Computed values

InSnO3Br in #47 (+0.8% (001) biaxial strain) was studied in DFT-PBE (remark: doubtful), where its DOS near EF (about ±0.2 eV) equals 0.141 states/eV per atom.
Within SevenNet-l3i5 (machine-learned potential), RuNi2Ge in #225 is found to have a C11 of 171.8 GPa, a C12 of 224.9 GPa and a C44 of 3.25 GPa.
Within DFT-PBE, RbCa4AsO3 in #187 (+0.8% uniaxial strain parallel to [0001]) is found to have a lattice parameter a of 7.424 angstrom, a lattice parameter c of 4.754 angstrom, a D_calc of 2.699 g/cm3, a ⟨dNN⟩ of 2.400 angstrom, a min. O–1NN distance of 2.189 angstrom and a distance from O to its farthest first-shell neighbor of 2.240 angstrom.
AgInCuSn in Pm (-1.2% biaxial strain in the (001) plane) was studied in DFT (LDA), where its volume equals 18.7 A^3/atom.
Within DFT-PBE, MgAg3 in #194 is found to have a min. optical phonon freq. at Γ (imag. as negative) of 64.36 cm⁻¹.
Within DFT-r2SCAN, Sr2ZrGeO6 in #225 is found to have a calculated energy band gap of 4.81 eV.
Within DFT-PBE, Cu2InAlO4 in #12 (-0.5% uniaxial strain parallel to [100]) is found to have an electron effective mass of 0.53 m0.
HfMoN2 in P-6m2 was studied in DFT-r2SCAN (remark: doubtful: it includes the strain energy of another functional's geometry), where its ΔHf equals -1.01 eV per atom.
Within PW91, SiIn in #119 is found to have a DOS near EF (about ±0.2 eV) of 0.498 states/eV per atom and an average electron speed at the Fermi level of 10.03 10⁵ m/s.
alpha-quartz SiO2 in P3121 (+2.4% biaxial strain in the (0001) plane) was studied in PET-OMat-S (machine-learned potential), where its energy difference ΔE with respect to the unstrained lattice equals 4.076 meV/atom and its mean in-plane normal stress in the tension-positive convention equals 1.971 GPa.
RbKAu6S4 in #8 was studied in DFT-PBE, where its lattice parameter a equals 20.27 angstrom, its b equals 4.452 angstrom, its lattice parameter c equals 8.510 angstrom, its D_calc equals 6.833 g/cm3, its ⟨dNN⟩ equals 2.498 angstrom and its conventional-cell β equals 114.8 deg.
Within GW (G₀W₀@PBE), cubic SrHfO3 in #221 is found to have a calculated Eg (direct) of 5.756 eV. In the lab, SrHfO3 (Pnma) shows a band gap of 6.1 eV (film, spectroscopic ellipsometry).
Within SevenNet-0 (machine-learned potential), MgZn5Se6 in #156 is found to have a min. optical phonon freq. at Γ (imag. as negative) of 28.99 cm⁻¹.
Na3LiCl4 in P-43m was studied in DFT-PBEsol (remark: doubtful), where its hole eff. mass (directional harmonic avg.) equals 2.234 m0.
Within DFT-PBE, HfSiO4 in #20 is found to have a D_calc of 3.498 g/cm3, a ⟨dNN⟩ of 1.731 angstrom, a lattice parameter a of 11.28 angstrom, a b of 11.36 angstrom, a lattice parameter c of 8.023 angstrom and a mean distance between the hafnium site and the 4 closest atoms of 1.941 angstrom. As measured, HfSiO4 (hafnon, I41/amd) has a density of 6.97 g/cm³ (calculated from X-ray cell, synthetic).
Within DFT-r2SCAN, ordered In0.5Al0.5N in #8 (uniaxial ε_[010] = +3.6%, ε⊥ = 0) is found to have an electron effective mass of 0.18 m0.
Within MACE-MPA-0 (machine-learned potential), Ca6SiGeO2 in #44 (remark: without LO-TO splitting) is found to have a highest-frequency Γ mode without LO–TO splitting of 343 cm⁻¹.
CdCl2-type CoCl2 in #166 was studied in vdW-DF-cx, where its volume equals 18.9 A^3/atom. As measured, it has a volume of 21.09 Å³/atom (diffraction).
Within DFT-r2SCAN, a free-standing 2D crystal of VMoO5 (+1% in-plane uniaxial strain perpendicular to the shortest lattice vector) is found to have an ionisation energy of 6.24 eV.
Within SevenNet-0 (machine-learned potential), Mg3P2 in #224 (+0.75% (111) biaxial strain) is found to have an energy difference ΔE with respect to the unstrained lattice of 0.859 meV/atom and a mean in-plane normal stress in the tension-positive convention of 0.815 GPa.
CoPdPt2Ni4 in Pmmm was studied in TPSS, where its volume equals 12.4 A^3/atom.
LuCr2Fe2Ge2 in #58 was studied in DFT-PBE, where its maximum site-projected spin moment equals 0.960 Bohr magnetons.
Within DFT-PBEsol, SrHfSb6 in Cm is found to have a calculated energy band gap of 0.00 eV.
Within PBE+U, GdPtGa in #62 is found to have a maximum site-projected spin moment of 6.920 Bohr magnetons.